First-principles data

rhombohedral perovskite potassium niobate, +1% (0001) biaxial strain
functional: DFT-PBEsol
lowest zone-center optical phonon frequency (negative if imaginary): 167.3 cm-1
direction-averaged optical dielectric constant: 5.423
isotropically averaged refractive index n(λ → ∞): 2.329
Δn (ne − no): -0.115
experimental value: unstrained KNbO3 (Amm2): electronic permittivity 4.69, refractive index 2.2912 (single crystal, at 600 nm), size of the birefringence 0.1478 (single crystal)

Li1 Mg2 Ni1 [P4/mmm, tetragonal]
functional: DFT (r2SCAN)
volume: 15.7 A^3/atom

Hf2Zr4Ni3Ru3 [I4/mmm]
functional: DFT (r2SCAN)
remark: doubtful: the cell and its end members may not have kept one structure
ΔH_mix relative to HfZr2Ru3 (P4/mmm) and HfZr2Ni3 (P4/mmm): 46.27 meV/atom

Ag1 Ir1 Ti2 [P4/mmm, tetragonal], with the lattice vectors of Sc2IrAg
functional: hybrid DFT (HSE06)
remark: without LO-TO splitting
highest-frequency Γ mode without LO–TO splitting: 246 cm-1

K1 Lu1 Se2 [P-3m1, trigonal], +2% (10-10) biaxial strain
functional: RS-DDH
calculated smallest valence-to-conduction band gap at the same k-point: 3.646 eV

Li2 Na2 P2 Sr1 [R-3m, rhombohedral]
functional: r2SCAN+D3(BJ)-ATM
electron effective mass m*: 0.42 m_0

tungsten carbide (WC) [Cmcm, orthorhombic], with the lattice vectors of WB
functional: DFT-PBEsol
mean nearest-neighbour (NN) spacing: 2.041 Å
⟨d⟩ from the C site to its 2 NNs: 2.124 Å

Hf1 Pt1 S3 Te1 [P3m1, trigonal]
functional: rVV10
single-crystal elastic constant C33: 41.63 GPa
single-crystal elastic constant C44: 10.30 GPa
polycrystalline Poisson's ratio ν (Hill average): 0.271

Cd2Zn3S2Se3 [Imm2], -2.25% uniaxial strain along [010], other dimensions held
functional: DD-PBE0
calculated smallest valence-to-conduction band gap at the same k-point: 2.159 eV

cobalt distannide (CoSn2) [Fm-3m, cubic], +1% (001) biaxial strain
functional: MACE-MPA-0 (machine-learned potential)
volume: 19.8 A^3/atom
experimental value: unstrained CoSn2 (I4/mcm): volume 18.42 Å³/atom (diffraction)

CdS [R3m]
functional: hybrid DFT (HSE06)
calculated smallest valence-to-conduction band gap at the same k-point: 2.169 eV
experimental value: CdS (wurtzite, P63mc): band gap 2.42 eV (at Γ)

Al5As4Sb [I-4m2]
functional: DFT-PBEsol
volume: 24.0 A^3/atom

vanadium ditelluride (VTe2) [P-6m2, hexagonal], +2% (0001) biaxial strain
functional: r2SCAN+rVV10
largest atomic spin magnetic moment: 1.343 μB
energy difference ΔE with respect to the unstrained lattice: 6.678 meV/atom
average in-plane stress (σxx + σyy)/2 (tensile > 0): 1.921 GPa

GaSb [P42/mnm]
functional: DFT-PBEsol
volume: 30.1 A^3/atom

ordered AlP0.25As0.5Sb0.25 [P-42m, tetragonal]
functional: GAM
remark: without LO-TO splitting
highest-frequency Γ mode without LO–TO splitting: 383 cm-1

CuNb2Sb3 [P-4m2], +0.75% uniaxial strain along [001]
functional: DFT-PBEsol
volume: 19.4 A^3/atom

W2AuPd3 [Pmm2], +2.4% uniaxial strain along [001]
functional: HSE03
lowest zone-center optical phonon frequency (negative if imaginary): 73.02 cm-1

strontium disilicide (SrSi2) [P6_3/mmc, hexagonal]
functional: OFR2
formation energy from the elements: -0.38 eV per atom
experimental value: SrSi2 (I41/amd): formation enthalpy -0.4177 eV/atom (298 K, Knudsen effusion mass spectrometry and weight loss)

D019 Fe3Sn, -1.2% (0001) biaxial strain
functional: hybrid DFT (HSE06)
calculated bandgap: 0.00 eV

Zr4Ta4SiGe3 [Amm2]
functional: hybrid DFT (HSE06)
formation energy from the elements: -0.78 eV per atom

Be1 Br2 Cl2 Cu2 [Fmm2, orthorhombic]
functional: BEEF-vdW
formation energy from the elements: -0.84 eV per atom

NaSc2BiO6 [R3], at 16 GPa
functional: DFT (r2SCAN)
lowest zone-center optical phonon frequency (negative if imaginary): 170.7 cm-1

cubic CsYbCl3, uniaxial [110] strain of +1.6%
functional: SG4
remark: without LO-TO splitting
highest-frequency Γ mode without LO–TO splitting: 233 cm-1

Bi1 Cd1 I6 Rb1 [P312, trigonal], at 4.5 GPa
functional: DD-PBE0
calculated bandgap: 3.72 eV